DFT results

β-BeO, shear strain of +1.5% between the [100] and [001] directions by WC → theoretical smallest direct gap 7.104 eV; vs expt.: unstrained BeO (wurtzite, P63mc): band gap 10.63 eV (77 K, direct)
HfWCN [P3m1], at the lattice parameters of NbWCN by PBEsol → D(E) averaged from about 0.2 eV below to about 0.2 eV above E_F 0.337 states/eV per atom, mean Fermi speed 3.830 10⁵ m/s, Drude ħω_p (rms average over x, y and z) 3.733 eV, in-plane Drude plasma frequency 4.478 eV, ρ × λ (directional average) 15.41 10⁻¹⁶ Ω m², ρλ perpendicular to the c-axis 10.74 10⁻¹⁶ Ω m²
ordered Ge0.75Si0.25 [P-4m2] by r²SCAN → theoretical smallest direct gap 0.883 eV
Be [P63/mmc], ε_[0001] = +1.2%, uniaxial by LDA → D(E) averaged from about 0.2 eV below to about 0.2 eV above E_F 0.057 states/eV per atom, Drude ħω_p (rms average over x, y and z) 5.401 eV, in-plane Drude plasma frequency 5.766 eV, intraband plasma frequency ω_p (E ∥ c) 4.585 eV, ρ × λ (directional average) 20.99 10⁻¹⁶ Ω m², ρλ perpendicular to the c-axis 18.90 10⁻¹⁶ Ω m²
TiAgAl2 [P3m1] by r²SCAN → ρλ perpendicular to the c-axis 10.46 10⁻¹⁶ Ω m², product of resistivity and electron mean free path along the c direction 14.85 10⁻¹⁶ Ω m²
hexagonal TiB2, +2% (0001) biaxial strain, out-of-plane dimension fixed by r²SCAN → product of resistivity and electron mean free path along the c direction 28.45 10⁻¹⁶ Ω m², energy difference ΔE with respect to the unstrained lattice 15.15 meV atom⁻¹, avg. in-plane stress (+ = tension) 13.60 GPa
ordered Ba0.5Sr0.5 [P4/mmm] by PBE (remark: doubtful: it includes the strain energy of another functional's geometry) → mixing energy relative to Sr and Ba in the Fm-3m structure 3.240 meV atom⁻¹
hexagonal CdTe by optB88-vdW → C33 64.94 GPa, C44 9.50 GPa, ν (Hill average) 0.377, longitudinal sound velocity v_l (polycrystalline) 3.100 km/s, polycrystalline transverse sound velocity 1.375 km/s, θ_D from elastic constants 139.8 K; vs expt.: CdTe (F-43m): Poisson's ratio 0.4; CdTe (zincblende, F-43m): longitudinal speed of sound 3.4 km/s (300 K), transverse speed of sound 1.7 km/s (300 K), Debye temperature 160 K (calorimetric, low-temperature limit)
rock-salt NaCl [Fm-3m], +0.8% uniaxial strain along [110] by GW (G₀W₀@PBE) → theoretical smallest direct gap 8.034 eV; vs expt.: unstrained NaCl (Fm-3m): band gap 8.5 eV
GaB2P3 [P3m1] by PBEsol → Voigt–Reuss–Hill shear modulus 85.88 GPa, Young's modulus (Voigt–Reuss–Hill average) 209.1 GPa, C11 227.8 GPa, C12 55.55 GPa, C13 60.29 GPa, C33 314.7 GPa
Mg2Si [Fm-3m], -2.25% uniaxial strain along [110] by PBEsol on HSE06 bands with spin–orbit coupling → electron mobility (directional average, 300 K) 508.6 cm² V⁻¹ s⁻¹, μ_e along the stress axis at 300 K 365.5 cm² V⁻¹ s⁻¹, average electron mobility perpendicular to the stress at 300 K 580.1 cm² V⁻¹ s⁻¹, isotropically averaged hole mobility (T = 300 K) 281.1 cm² V⁻¹ s⁻¹, longitudinal hole mobility μ_h (along the stress, T = 300 K) 583.1 cm² V⁻¹ s⁻¹; vs expt.: unstrained Mg2Si (Fm-3m): electron mobility 405 cm²/(V s) (300 K, Hall mobility), hole mobility 65 cm²/(V s) (300 K, Hall mobility)
rock-salt TiN [Fm-3m], +0.8% uniaxial strain along [111] by PET-OMAD-S (machine-learned potential) → volume 9.3 Å³ per atom; vs expt.: unstrained TiN (Fm-3m): volume 9.51 Å³/atom (diffraction)